With LAK, we obtain for ordered Hf$_{0.5}$Zr$_{0.5}$N (P$\bar{6}$m2, no. 187) (+2.4% equibiaxial strain in (0001)) (remark: doubtful) an average Fermi velocity of 4.670 10⁵ m/s.

Calculations on FePd (R-3m) (-3% biaxial strain in the (0001) plane, other dimensions held) with MEAM (force field) yield an energy relative to the unstrained structure of 39.79 meV per atom and a half-trace of the in-plane stress tensor (compression negative) of -17.12 GPa.

With PBEsol, we obtain for WCo$_{3}$Si$_{8}$ (Cmmm, no. 65) a DOS near E$_{F}$ (about ±0.4 eV) of 0.471 states/eV per atom.

Calculations on NaAlSi (P4/nmm, no. 129) ((001) biaxial strain, ε$_{∥}$ = +2.25%, ε$_{⊥}$ = 0) with LDA yield a DOS near E$_{F}$ (about ±0.2 eV) of 0.139 states/eV per atom, an energy relative to the unstrained structure of 7.260 meV per atom and a half-trace of the in-plane stress tensor (compression negative) of 2.540 GPa.

Calculations on Bi$_{5}$SbTe$_{6}$ (P3m1, no. 156) (-1.5% equibiaxial strain in (0001)) with GFN1-xTB (tight binding) yield an energy relative to the unstrained structure of 2.514 meV per atom and a half-trace of the in-plane stress tensor (compression negative) of -0.910 GPa.

Calculations on YNbO$_{4}$ (P$\bar{4}$m2, no. 115) (at p = 6 GPa) with PBEsol yield a volume change of -3.085 %.

Calculations on AuCuSn$_{2}$ (R3, no. 146) with PET-OMAD-S (machine-learned potential) yield a ΔH$_{f}$ of -0.13 eV atom⁻¹.

With PBE, we obtain for In$_{2}$AlP$_{2}$As (P3m1, no. 156) (at p = 2 GPa) a cell parameter a of 4.120 angstrom, a lattice constant c of 10.07 angstrom, a ρ of 4.413 g/cm^3, an average nearest-neighbor distance ⟨d$_{NN}$⟩ of 2.470 angstrom, a distance from aluminum to the closest atom in its first coordination shell of 2.353 angstrom and a maximum first-shell bond length around aluminum of 2.496 angstrom.

Calculations on PtTa$_{4}$C$_{4}$Sn (P3m1, no. 156) (at p = 4.5 GPa) with PBEsol yield a volume change of -2.392 %.

With PET-MAD-S 1.6 (machine-learned potential), we obtain for ordered MgS$_{0.2}$Te$_{0.8}$ (I4/mmm, no. 139) an average volume per atom of 24.8 Å³ per atom.

Calculations on ScNbTe$_{4}$ (P$\bar{6}$m2, no. 187) with vdW-DF yield a calculated VBM–CBM gap of 0.00 eV.

With LAK, we obtain for Au$_{3}$Ag$_{3}$Sn$_{2}$ (P$\bar{6}$m2, no. 187) (remark: doubtful: it includes the strain energy of another functional's geometry) a ΔH$_{f}$ of 0.14 eV atom⁻¹.

Calculations on GaSb$_{3}$Se$_{2}$Te$_{4}$ (Cm, no. 8) with PBE+D3(BJ) (remark: doubtful: the cells may differ in a second way, such as a distortion that only some of them made, so their differences needn't come from the stated change) yield a ΔH$_{f}$ of -0.18 eV atom⁻¹.

Calculations on RuHfSn₂O₆ (#123) with PBEsol yield a cell parameter a of 3.998 angstrom, a lattice constant c of 8.026 angstrom, a ρ of 7.937 g/cm^3, an average nearest-neighbor distance ⟨d$_{NN}$⟩ of 2.144 angstrom, a distance from ruthenium to the closest atom in its first coordination shell of 1.956 angstrom and a maximum first-shell bond length around ruthenium of 1.999 angstrom.

Calculations on ordered Ge$_{0.25}$Si$_{0.75}$O$_{2}$ (C2, no. 5) ((001) biaxial strain, ε$_{∥}$ = +1.6%, ε$_{⊥}$ = 0) with LDA yield a calculated direct gap E$_{g}$,dir of 4.799 eV.

With PBE, we obtain for ordered Sn$_{0.5}$Ge$_{0.25}$Si$_{0.25}$ (P3m1, no. 156) (uniaxially strained by +2% along [0001]) a DOS near E$_{F}$ (about ±0.2 eV) of 0.265 states/eV per atom and a tension-positive uniaxial stress of 1.589 GPa.

Calculations on MgAl (R$\bar{3}$m, no. 166) (uniaxially strained by +1.5% along [1$\bar{1}$00]) with AM05 yield a DOS near E$_{F}$ (about ±0.2 eV) of 0.412 states/eV per atom and an average Fermi velocity of 11.79 10⁵ m/s.

Calculations on Cd$_{3}$Zn$_{3}$S$_{5}$Se (P3m1, no. 156) (uniaxially strained by +3% along [11$\bar{2}$0]) with PBEsol+D3 yield a hole effective mass m$_{h}$* harmonically averaged over directions of 0.333 m_0.

Calculations on Fe$_{3}$Co$_{4}$ (R$\bar{3}$m, no. 166) with r2SCAN+rVV10 yield a DOS near E$_{F}$ (about ±0.2 eV) of 1.451 states/eV per atom.

Calculations on WCo2 (Fd-3m) with PET-OMat-S (machine-learned potential) yield an average volume per atom of 12.0 Å³ per atom.

Calculations on a sheet of SnSSe with PBE yield a ΔH$_{f}$ of -0.01 eV atom⁻¹.

Calculations on BaCu2O2 (I41/amd) (-1.5% biaxial strain in the (100) plane) with r2SCAN yield a hole effective mass m$_{h}$* harmonically averaged over directions of 0.890 m_0, an energy relative to the unstrained structure of 3.835 meV per atom and a half-trace of the in-plane stress tensor (compression negative) of -2.412 GPa.

Calculations on Sc3Ti2N3O4 (I-4m2) with LAK yield a calculated direct gap E$_{g}$,dir of 0.990 eV.

With PBEsol, we obtain for ilmenite-type MgSiO$_{3}$ (uniaxially strained by +1% along [0001]) a frequency of the lowest Γ-point optical mode (negative values denote imaginary frequencies) of 272.3 cm^-1.

With WC, we obtain for Ge3Si3N8 (Pm) (-2.25% uniaxial strain along [010], other dimensions held) a calculated direct gap E$_{g}$,dir of 3.486 eV.

Calculations on BaZnOS (Cmcm, no. 63) with r2SCAN+D3(BJ)-ATM yield a ΔH$_{f}$ of -2.11 eV atom⁻¹.

With PBEsol, we obtain for LiAg (Pm$\bar{3}$m, no. 221) (fixed MgAg cell) a DOS near E$_{F}$ (about ±0.2 eV) of 0.296 states/eV per atom, an elastic modulus C$_{11}$ of 19.92 GPa, an elastic modulus C$_{12}$ of 20.95 GPa and an elastic modulus C$_{44}$ of 24.01 GPa.

With PBEsol, we obtain for Mn$_{2}$IrCoGe$_{2}$ (P$\bar{6}$m2, no. 187) (-1% equibiaxial strain in (0001)) a (0001) out-of-plane strain of 0.643 %.

As measured, unstrained AlAs (zinc blende, F-43m) has a highest zone-centre phonon of 363 cm⁻¹ (Raman). With GFN1-xTB (tight binding), we obtain for AlAs (uniaxially strained by +1.5% along [111], zero transverse strain) (remark: without LO-TO splitting) a highest phonon wavenumber at q = 0 (without LO–TO splitting) of 330 cm^-1.

Calculations on ordered Hf$_{0.5}$Ti$_{0.5}$O$_{2}$ (Pmc2$_{1}$, no. 26) ((100) biaxial strain, ε$_{∥}$ = +1.5%, ε$_{⊥}$ = 0) with r2SCAN yield an average nearest-neighbor distance ⟨d$_{NN}$⟩ of 1.913 angstrom, a distance from hafnium to the closest atom in its first coordination shell of 1.937 angstrom and a maximum first-shell bond length around hafnium of 2.159 angstrom.

With PET-MAD-S 1.6 (machine-learned potential), we obtain for Pt$_{2}$ZnCoO$_{4}$ (P2/m, no. 10) (-2% equibiaxial strain in (100)) an energy relative to the unstrained structure of 11.80 meV per atom and a half-trace of the in-plane stress tensor (compression negative) of -8.878 GPa.

Calculations on 1T-TiSe$_{2}$ (at p = 3 GPa) with GFN1-xTB (tight binding) (remark: doubtful: it relaxed to a cell whose proportions differ from the given one's by over 8%; without LO-TO splitting) yield a highest phonon wavenumber at q = 0 (without LO–TO splitting) of 266 cm^-1.